Computed values

| crystal | symmetry | functional | remark | result | measured |
|---|---|---|---|---|---|
| PdIrTi2 | Fm-3m, cubic | r2SCAN meta-GGA | - | energy of formation -0.7 eV per atom | - |
| IrCs3F6 | C2/m, monoclinic | r2SCAN meta-GGA | - | energy of formation -2.5 eV per atom | - |
| Y3Ca2Si3O13 | P63/m, hexagonal | r2SCAN meta-GGA | - | distance to the next valence band of its spin 0.00 eV; distance to the valence top of the other spin 0.06 eV | - |
| Pt4La2As3P | P-4m2, tetragonal | r2SCAN meta-GGA | - | volume 19 Å³ per atom | - |
| La2Cu3Ga | Fmmm | r2SCAN meta-GGA | elastically unstable | elastic constant (C44) 14.4 GPa; elastic constant (C55) 5.1 GPa; elastic constant (C66) -4.3 GPa | - |
| IrSb2O6 | P42/mnm, tetragonal | HSE06 hybrid DFT | - | calculated band gap 0.0 eV | - |
| EuB2H8 | Fdd2, orthorhombic | r2SCAN meta-GGA | - | energy above hull 0.0 meV/atom; cohesive energy 3.43 eV/atom; density 2.62 g/cm³ | - |
| MoW4Cu5Sr10O30 | I4/m, tetragonal | r2SCAN+U | - | electrons per atom (filled shells, O 2p) 5.1; band centre from the valence band top (filled shells, O 2p) -2.56 eV | - |
| TiSnO3 | P21/m | HSE06 hybrid DFT | - | calculated least direct gap 3.21 eV; calculated band gap with spin-orbit coupling 3.08 eV; calculated least direct gap with spin-orbit coupling 3.20 eV | TiSnO3 (R-3): band gap 1.82 eV (powder, diffuse reflectance) |
| PdAgCl2F4 | P-1, triclinic | r2SCAN meta-GGA | - | states at the Fermi level per eV per atom of its element (Ag 4d) 0.49; states at the Fermi level per eV per atom of its element (Pd 4d) 0.20; states at the Fermi level per eV per atom of its element (Cl 3p) 0.56; states at the Fermi level per eV per atom of its element (F 2p) 0.057 | - |
| Ga3ZnCu | P-1, triclinic | r2SCAN meta-GGA | - | electrons per atom (filled shells, Ga 4p) 2.5; band centre from the Fermi level (filled shells, Ga 4p) -3.73 eV | - |
| Cr2Na3SbTe6 | C2/m, monoclinic | r2SCAN+rVV10 | - | band centre from the valence band top (filled shells, Te 5s) -11.19 eV; electrons per atom (filled shells, Te 5p) 4.7; band centre from the valence band top (filled shells, Te 5p) -2.68 eV | - |
| MnK2CsH6 | I4/mmm, tetragonal | r2SCAN meta-GGA | - | volume 16 Å³ per atom | - |
| Ba2BiTaO6 | C2/m | r2SCAN shifted to the HSE06 gap with spin–orbit coupling | - | onset of direct absorption at 1 per μm 3.05 eV; calculated onset above band gap 0.09 eV; onset of direct absorption at 10 per μm 3.63 eV; direct absorption at 589 nm 0.00 per μm; efficiency of an ideal solar cell 0.5 μm thick by direct absorption 3.9 % | - |
| Hf3Nb2Sn3 | P63/mcm | r2SCAN meta-GGA | - | interband ε2 (3 eV) 14; interband ε2 (5 eV) 11 | - |
| Bi2NiTiO6 | R3 | r2SCAN+U shifted to the HSE06 gap | - | refractive index at 589 nm (across c) 2.59; refractive index at 589 nm (along c) 2.47 | - |